| compound | symmetry | case | measured | method | remark | result |
|---|---|---|---|---|---|---|
| Hf9 Ni11 | I4/m | 4 GPa | - | r2SCAN | - | change in volume -2.313 % |
| Mo1 Ti1 | Pmmn | - | - | PET-OMat-S (machine-learned potential) | - | volume 16.2 Å³/atom |
| Be1 Hg3 S4 | P-43m | - | - | BLYP | - | shear modulus (Hill average) 21.71 GPa; Young's modulus (Hill average) 56.84 GPa; elastic constant C11 68.51 GPa; elastic constant C12 40.31 GPa; elastic constant C44 28.99 GPa; Poisson's ratio (Hill average) 0.309 |
| ordered In0.5Ga0.5Bi | I-42d | - | - | HSE06 | doubtful: it includes the strain energy of another functional's geometry | formation energy -0.05 eV/atom |
| Co6 Mo1 Ti1 | Fm-3m | - | - | PBEsol | - | volume 11.0 Å³/atom |
| Ru2PtAgAl6 | Amm2 | - | - | r2SCAN | - | density 7.761 g/cm³; mean distance to the nearest neighbour 2.590 Å; lattice constant a 4.479 Å; lattice constant b 4.479 Å; lattice constant c 14.23 Å; mean distance from the Pt site to its 14 nearest neighbours 2.855 Å |
| C2 N5 Nb7 | Immm | 48% unlike-species pairs, Immm ordering | - | MACE-MPA-0 (machine-learned potential) | without LO-TO splitting | highest zone-center phonon frequency 612 cm-1 |
| Li3 Nb2 Pt1 | Pmm2 | - | - | PET-OMat-S (machine-learned potential) | doubtful: it relaxed to a cell whose proportions differ from the given one's by over 8% | lowest optical phonon at the zone centre (negative if imaginary) 36.25 cm⁻¹ |
| antiperovskite Ca3SnO | Pm-3m | +0.75% uniaxial strain along [111] | unstrained Ca3SnO (Pm-3m): volume 22.59 Å³/atom (diffraction) | WC | - | volume 22.0 Å³/atom |
| Au3AgIn5 | I-4m2 | - | - | r2SCAN | - | volume 23.1 Å³/atom |
| Cu3 Pd5 | P4/mmm | +2.25% [100]/[001] shear strain | - | r2SCAN | - | mean distance to the nearest neighbour 2.594 Å; shortest distance from Pd to its first shell of neighbours 2.594 Å; longest distance from Pd to its first shell of neighbours 2.820 Å |
| C27H20OS2 | P-1 | - | - | rVV10 | - | formation energy -0.09 eV/atom |